Computed values

In3Al2P2As3 [R3m] / r2SCAN+SOC (remark: doubtful: it includes the strain energy of another functional's geometry) / E_form: -0.5 eV atom⁻¹
2H-tungsten diselenide [P63/mmc], -3% uniaxial strain along [0001] / r2SCAN+D3(BJ) / mean atomic volume: 20 A^3/atom; vs expt.: unstrained WSe2 (P63/mmc): volume 20.15 Å³/atom (diffraction)
2H-indium(III) arsenide, -0.8% uniaxial strain along [0001] / LAK / strain energy per atom: 0.796 meV per atom / uniaxial stress (tension positive): -0.960 GPa
Y2Al2Se [R-3m] / BLYP / density of states N(E) averaged over approximately EF ± 0.2 eV: 0.343 states/eV per atom
Ti2RuSi2 [Immm], -0.8% biaxial strain in the (001) plane / DFT-r2SCAN (remark: without LO-TO splitting) / maximum zone-center phonon frequency (no LO-TO splitting): 530 1/cm
Ta4Rh3Au5 [Cm] / DFT-HSE06 / E_form: -0.3 eV atom⁻¹
MgYNi2Ga2 [C2/m] / DFT-HSE06 / theoretical Eg: 0.0 eV
ordered Hf0.5Ti0.5GeO4 [I-4], at 8 GPa / TPSSh / theoretical direct gap Eg,dir: 3.825 eV